First-principles data

Calculations on ordered Al0.25In0.75P (space group P-43m) with DFT (PBEsol) yield a volume of 24.0 Å³ per atom.
With WC, we obtain for NbNi9Ga2 (space group P4/mmm) (+2% (001) biaxial strain) a calculated energy gap of 0.00 eV.
With revTPSS, we obtain for Ru4Ge3C (space group R3) (+1% uniaxial deformation along [0001]) a volume of 13.3 Å³ per atom.
Calculations on Ge3Sb4 (space group P31c) with PET-MAD-S 1.6 (machine-learned potential) (remark: without LO-TO splitting) yield a highest Γ-point phonon frequency of 224 1/cm.
Calculations on InGaAlP3 (space group P3m1) (started as P3m1 (form 2)) with DFT (PBE) yield an energy relative to the P3m1 (form 1) phase of -1.280 meV atom⁻¹.
Calculations on Cu3Au-type TiPt3 with DFT (r2SCAN) yield a Fermi-surface average of vF of 3.017 10⁵ m/s.
Calculations on ordered ZnSn0.5Si0.5O3 (space group R3) (-1.2% (0001) biaxial strain) with DFT (PBEsol) yield an ε⊥ (normal to the (0001) plane) of 0.920 %.
With BLYP, we obtain for CdZn3O4 (space group Pm) (-1.5% biaxial strain in the (001) plane) a calculated energy gap of 0.41 eV. In experiments on CdZn3O4 (alloy, P63mc), the band gap is 2.46 eV (film, near-band-edge luminescence).